Simulation summary

* Hf2MoIn (space group P4/mmm): SCAN average volume per atom 19.6 Å³ per atom
* hexagonal TiSTe (space group P-6m2, #187), at 1.5 GPa: DFT (LDA) average volume per atom 20.1 Å³ per atom
* cubic Ta2MnRu (space group Fm-3m, #225): DFT-PBEsol average volume per atom 14.7 Å³ per atom
* cubic HfCuRhIn (space group F-43m, #216): SevenNet-0 (machine-learned potential) average volume per atom 16.9 Å³ per atom
* rhombohedral GeSiO3 (space group R-3, #148): DFT-r2SCAN (remark: doubtful) average volume per atom 12.6 Å³ per atom
* SrPtSO6 (space group P312): r2SCAN+D3(BJ)-ATM average volume per atom 12.3 Å³ per atom
* monoclinic Y6Ge3Se2S (space group C2/m, #12), +0.75% biaxial strain in the (001) plane: SevenNet-l3i5 (machine-learned potential) average volume per atom 25.1 Å³ per atom
* triclinic Sc2Cl2I3Br (space group P1, #1): rVV10 average volume per atom 34.0 Å³ per atom
* tetragonal BaAg2P2 (space group I4/mmm, #139): DFT-PBEsol average volume per atom 20.4 Å³ per atom
* orthorhombic GaBNSb (space group Pmc21, #26): r2SCAN+SOC average volume per atom 17.2 Å³ per atom
* TlInS (space group Cmcm), -1.6% biaxial strain in the (001) plane: DFT-r2SCAN average volume per atom 27.6 Å³ per atom
* rhombohedral Sc2Pd3Sn2 (space group R3m, #160): OFR2 average volume per atom 18.9 Å³ per atom
* TiRhCu (space group C2/c), +3% biaxial strain in the (010) plane: DFT-HSE06 average volume per atom 14.4 Å³ per atom
* rhombohedral PdPtF6 (space group R-3, #148), +0.5% uniaxial strain along [0001]: MACE-MPA-0 (machine-learned potential) average volume per atom 14.6 Å³ per atom; vs measured: unstrained PdPtF6 (R-3): volume = 13.11 Å³/atom (diffraction)
* La2AlTe (space group Cmcm): DFT-PBEsol average volume per atom 31.0 Å³ per atom
* triclinic Na2HgSnSe3S (space group P1, #1): DFT-r2SCAN average volume per atom 29.8 Å³ per atom